Formula  Symmetry  Case  Theory  Remark  Result  lab value
CoFe₅Ge₆  P2/m, monoclinic  -  r2SCAN  -  near-Fermi-level density of states (DOS, window half-width ≈ 0.4 eV) 0.647 states/eV per atom; spin polarization near the Fermi level -19.34 %; largest local magnetic moment (spin contribution) 2.381 Bohr magnetons  -
Cu4Al  P213  -  HSE06  -  near-Fermi-level density of states (DOS, window half-width ≈ 0.4 eV) 0.233 states/eV per atom  -
WTaSi  Pnma, orthorhombic  neutral Si vacancy (VSi), 24-atom supercell  HSEsol  -  near-Fermi-level density of states (DOS, window half-width ≈ 0.4 eV) 0.429 states/eV per atom  -
CoMnGe  P31m, trigonal  -  vdW-DF2  -  near-Fermi-level density of states (DOS, window half-width ≈ 0.4 eV) 0.765 states/eV per atom; spin polarization near the Fermi level -25.00 %; largest local magnetic moment (spin contribution) 2.955 Bohr magnetons  CoMnGe (hexagonal Ni2In-type, P63/mmc): ordered moment 2.4 μB (for Mn, NMR)
Nb₂ScBa₃O₉  P-3m1, trigonal  neutral Sc-on-Nb antisite (ScNb), 45-atom supercell  r2SCAN  doubtful: the average over energy may be far from the value at the Fermi level itself, and can even change the other way  near-Fermi-level density of states (DOS, window half-width ≈ 0.4 eV) 0.152 states/eV per atom  -
Cu₃MoSe₄  P-43m, cubic  neutral Se-on-Mo antisite (SeMo), 32-atom supercell  vdW-DF3-opt1  -  near-Fermi-level density of states (DOS, window half-width ≈ 0.4 eV) 0.651 states/eV per atom  -
Hf₄SbAs₂P  P-6m2, hexagonal  Ag replacing Sb (AgSb), sublattice concentration 1/4  r²SCAN+D3(BJ)+SOC  -  near-Fermi-level density of states (DOS, window half-width ≈ 0.4 eV) 0.350 states/eV per atom  -
In₃CuAu₆  R-3, rhombohedral  -  vdW-DF-cx  -  near-Fermi-level density of states (DOS, window half-width ≈ 0.4 eV) 0.306 states/eV per atom  -
Mo₂Ta₂Se₅Te₃  P3m1, trigonal  neutral Ta-on-Mo antisite (TaMo) (next to 6 Se), 36-atom supercell  r2SCAN  -  near-Fermi-level density of states (DOS, window half-width ≈ 0.4 eV) 0.373 states/eV per atom; spin polarization near the Fermi level -1.54 %; largest local magnetic moment (spin contribution) 0.418 Bohr magnetons  -
Sn₆Cu₄AuCo  C2/m, monoclinic  -  SG4  -  near-Fermi-level density of states (DOS, window half-width ≈ 0.4 eV) 0.413 states/eV per atom  -
Al₇Ti  C2/m, monoclinic  Nb replacing Ti (NbTi), sublattice concentration 1/9  MVS  doubtful  near-Fermi-level density of states (DOS, window half-width ≈ 0.4 eV) 0.438 states/eV per atom  -
GaHf₂As₃  P-4m2, tetragonal  Al replacing Ga (AlGa), sublattice concentration 1/8  HSE06  -  near-Fermi-level density of states (DOS, window half-width ≈ 0.4 eV) 0.278 states/eV per atom  -
AlNiCoTi  F-43m, cubic  Au replacing Co (AuCo), sublattice concentration 1/8  PBEsol  -  near-Fermi-level density of states (DOS, window half-width ≈ 0.4 eV) 0.850 states/eV per atom  -
GaPd₂La₅  Fmmm, orthorhombic  -  MS0  doubtful: the average over energy may be far from the value at the Fermi level itself, and can even change the other way  near-Fermi-level density of states (DOS, window half-width ≈ 0.4 eV) 1.022 states/eV per atom  -
SnHgLa₄Mg₂  Pmmm, orthorhombic  -  PBEsol  -  near-Fermi-level density of states (DOS, window half-width ≈ 0.4 eV) 0.986 states/eV per atom; Voigt–Reuss–Hill shear modulus 19.62 GPa; Young's modulus (Voigt–Reuss–Hill average) 51.35 GPa; ν_VRH 0.308; polycrystalline P-wave velocity 3.288 km s⁻¹; speed of sound (shear waves, polycrystal) 1.730 km s⁻¹  -
MgAu8Al2  P-1  neutral Al-on-Au antisite (13-fold site), 33-atom cell  r2SCAN  -  near-Fermi-level density of states (DOS, window half-width ≈ 0.4 eV) 0.223 states/eV per atom  -
Cu₃PdPt₂  P4/mmm, tetragonal  -  r2SCAN  -  near-Fermi-level density of states (DOS, window half-width ≈ 0.4 eV) 0.977 states/eV per atom  -
BiTi₃  C2, monoclinic  neutral Bi-on-Ti antisite (BiTi) (14-fold site), 32-atom supercell  MVS  -  near-Fermi-level density of states (DOS, window half-width ≈ 0.4 eV) 0.879 states/eV per atom  -
TaHf₄SSe₉  P1, triclinic  neutral Hf vacancy (VHf) (site 2 of 4), 30-atom supercell  rVV10  doubtful: the cell, or its vacuum, may be too small for this result  near-Fermi-level density of states (DOS, window half-width ≈ 0.4 eV) 0.148 states/eV per atom  -
Cu₄PdYb  F-43m, cubic  Ca replacing Yb (CaYb), sublattice concentration 1/4  SOGGA11  -  near-Fermi-level density of states (DOS, window half-width ≈ 0.4 eV) 0.324 states/eV per atom  -
GaRh₂LaGe  I4mm, tetragonal  Sn replacing Ga (SnGa), sublattice concentration 1/5  r2SCAN  -  near-Fermi-level density of states (DOS, window half-width ≈ 0.4 eV) 0.475 states/eV per atom  -
La8RuIrPt2  P2/m  neutral Ir-on-Pt antisite, 24-atom cell  TASK  -  near-Fermi-level density of states (DOS, window half-width ≈ 0.4 eV) 0.820 states/eV per atom  -
Al₃PtTi₂  Cmmm, orthorhombic  -  HSE06  -  near-Fermi-level density of states (DOS, window half-width ≈ 0.4 eV) 0.388 states/eV per atom  -
In₃Rh₂La₂  C2/m, monoclinic  -  optB88-vdW  -  near-Fermi-level density of states (DOS, window half-width ≈ 0.4 eV) 0.681 states/eV per atom  -
CaMg6Y2  P-31m  neutral Mg vacancy, 54-atom cell  HISS  -  near-Fermi-level density of states (DOS, window half-width ≈ 0.4 eV) 0.660 states/eV per atom  -
Pt2Sn3  P63/mmc  Rh substituting for Sn (6-fold site), 16.7% Rh  optB88-vdW  -  near-Fermi-level density of states (DOS, window half-width ≈ 0.4 eV) 0.552 states/eV per atom  -
Zn₆Mo  Fm-3m, cubic  Cu replacing Zn (CuZn), sublattice concentration 1/24  PBEsol  -  near-Fermi-level density of states (DOS, window half-width ≈ 0.4 eV) 0.701 states/eV per atom  -
Al₄NiPt₄Ru₃  Cm, monoclinic  Cu replacing Pt (CuPt) (next to 3 Al and 5 Ru), sublattice concentration 1/12  LDA  -  near-Fermi-level density of states (DOS, window half-width ≈ 0.4 eV) 0.720 states/eV per atom  -
InNi₄U  F-43m, cubic  Cd replacing In (CdIn), sublattice concentration 1/4  LDA  doubtful  near-Fermi-level density of states (DOS, window half-width ≈ 0.4 eV) 1.758 states/eV per atom; total spin moment per cell 0.003 Bohr magnetons  -
NbAuAl  P-6m2  -  r²SCAN+D3(BJ)+SOC  -  near-Fermi-level density of states (DOS, window half-width ≈ 0.4 eV) 0.581 states/eV per atom  -
HfZrS3Te  P-3m1  Br substituting for S (site 3 of 3), 1 in 18  r²SCAN+D3(BJ)  -  near-Fermi-level density of states (DOS, window half-width ≈ 0.4 eV) 0.272 states/eV per atom  -
Hf₃Te₂  I4/mmm, tetragonal  K replacing Hf (KHf) (13-fold site), sublattice concentration 1/15  HSE06  -  near-Fermi-level density of states (DOS, window half-width ≈ 0.4 eV) 0.351 states/eV per atom  -